First-principles data

According to DFT-PBEsol, Pb3O4 in Pbam (+4.5% uniaxial deformation along [010], cell otherwise fixed) (remark: without LO-TO splitting) has a highest zone-center phonon frequency of 478 cm-1. Experiment gives unstrained Pb3O4 (minium, P42/mbc) a highest zone-centre phonon of 548 cm⁻¹ (powder, 295 K, micro-Raman).
At the rev-vdW-DF2 level, TaB in Cmcm (remark: without LO-TO splitting) shows a highest zone-center phonon frequency of 578 cm-1.
According to GFN1-xTB (tight binding), Ge6SiC in P3m1 (-1.5% (0001) biaxial strain) (remark: without LO-TO splitting) has a highest zone-center phonon frequency of 517 cm-1.
At the PET-OMat-S (machine-learned potential) level, CsRb2NbSe3Te in Cm (+3% uniaxial deformation along [010], cell otherwise fixed) (remark: without LO-TO splitting) shows a highest zone-center phonon frequency of 308 cm-1.